{"formula": "Al1 Ni3", "sg": "#123", "case": "constrained to the Cu₃Al lattice", "xc": "PBEsol", "mean NN distance [Å]": 2.567, "mean distance d_avg of the 12 nearest atoms from the Ni site [Å]": 2.571}
{"formula": "Al1 B1 N2", "sg": "#160", "xc": "HSE06@PBE", "calculated minimum direct band gap [eV]": 5.378}
{"formula": "S3 Se1 Sn1 V1", "sg": "#156", "xc": "PBE", "remark": "doubtful: it includes the strain energy of another functional's geometry", "heat of formation [eV atom⁻¹]": -0.32}
{"formula": "Cr1 N3 Si1 Zr1", "sg": "#156", "xc": "AM05", "magnetic moment per atom [μ_B/atom]": 0.00}
{"formula": "rocksalt MgSe", "sg": "#225", "xc": "PW91", "calculated minimum direct band gap [eV]": 2.358, "measured": "MgSe (zinc blende, F-43m): band gap = 4.05 eV (300 K)"}
{"formula": "Al5 Ta3", "sg": "#47", "case": "+2.4% equibiaxial strain in (010)", "xc": "LAK", "electronic DOS in a window of about ±0.2 eV centered on the Fermi energy [states/eV per atom]": 0.411}
{"formula": "ordered W₀.₂₅Mo₀.₇₅O₃", "sg": "#6", "xc": "rev-vdW-DF2", "conduction-band effective mass [mₑ]": 0.87}
{"formula": "Ag1 H1 S1 Sr1", "sg": "#129", "xc": "r2SCAN", "V/N [Å³ per atom]": 18.6}
{"formula": "Ba6 Li1 N2 Na1", "sg": "#187", "case": "+1% equibiaxial strain in (0001)", "xc": "PBEsol", "strain component in the direction normal to (0001) [%]": -0.082}
{"formula": "ordered Ga₀.₅Al₀.₅N", "sg": "#156", "case": "(0001)-plane biaxial strain: +2%, cell clamped out of plane", "xc": "PBEsol", "elastic strain energy [meV/atom]": 12.41, "average in-plane stress (tensile positive) [GPa]": 9.054}
{"formula": "C2 Si1 Ta1", "sg": "#156", "xc": "PBEsol", "V/N [Å³ per atom]": 12.1}
{"formula": "Ga2 Ge1 Te4", "sg": "#166", "case": "+0.8% equibiaxial strain in (0001)", "xc": "r²SCAN+rVV10", "electronic DOS in a window of about ±0.2 eV centered on the Fermi energy [states/eV per atom]": 0.350}
{"formula": "Ga1 In1 Se3", "sg": "#155", "case": "constrained to the InGaS₃ lattice", "xc": "MACE-MPA-0 (machine-learned potential)", "elastic constant C44 [GPa]": 7.97, "Poisson's ratio (Hill)": 0.451, "longitudinal sound velocity vl (polycrystalline) [km/s]": 4.727, "polycrystalline shear wave velocity [km/s]": 1.415, "Debye temperature from elastic constants [K]": 174.9}
{"formula": "Ge1 O6 Si2", "sg": "#21", "case": "+2% equibiaxial strain in (001)", "xc": "PBE", "calculated minimum direct band gap [eV]": 4.499}
{"formula": "rock-salt ZnTe", "sg": "Fm-3m", "xc": "PBEsol", "electronic DOS in a window of about ±0.2 eV centered on the Fermi energy [states/eV per atom]": 0.484, "⟨vF⟩ [10⁵ m/s]": 6.754, "Hill shear modulus [GPa]": 25.20, "polycrystalline Young's modulus (Hill) [GPa]": 67.02, "E − EZB [meV/atom]": 239.4, "Poisson's ratio (Hill)": 0.330, "measured": "ZnTe (F-43m): shear modulus = 23.4 GPa, Young's modulus = 60 GPa (polycrystal, 298 K), Poisson's ratio = 0.3"}
{"formula": "wurtzite BP", "xc": "PBE", "remark": "without LO-TO splitting", "maximum zone-center phonon frequency (no LO-TO splitting) [cm⁻¹]": 796, "measured": "BP (zinc blende, F-43m): highest zone-centre phonon = 794 cm⁻¹ (300 K, Raman scattering)"}
{"formula": "KLaIrO4", "sg": "I4mm", "xc": "SevenNet-l3i5 (machine-learned potential)", "elastic constant C44 [GPa]": 35.18}
{"formula": "In5Sn", "sg": "R32", "case": "+1% biaxial strain in the (0001) plane", "xc": "LDA", "calculated band gap [eV]": 0.00}
{"formula": "In1 Li3", "sg": "#225", "xc": "PBEsol", "remark": "doubtful", "V/N [Å³ per atom]": 17.7}
{"formula": "TiMoAl6", "sg": "P4/mmm", "xc": "r2SCAN", "total density of states (TDOS) at EF [states/eV per atom]": 0.235}
{"formula": "Ge1 O2", "sg": "#119", "case": "+1% equibiaxial strain in (100)", "xc": "LDA", "V/N [Å³ per atom]": 16.4, "measured": "unstrained Ge1 O2 (P42/mnm): volume = 9.23 Å³/atom (diffraction)"}
{"formula": "mitrofanovite Pt₃Te₄", "case": "+2% equibiaxial strain in (0001)", "xc": "PBE+D3(BJ)", "strain component in the direction normal to (0001) [%]": -2.256}
{"formula": "K1 Li6 O6 V1", "sg": "#166", "xc": "r2SCAN", "magnetic moment per atom [μ_B/atom]": 0.00}
{"formula": "Hg1 Pb4 Se1 Te4", "sg": "#160", "xc": "PBE", "mass density [g/cm^3]": 8.049, "mean NN distance [Å]": 3.108, "a [Å]": 4.558, "c [Å]": 55.69, "mean distance d_avg of the 6 nearest atoms from the Hg site [Å]": 3.092}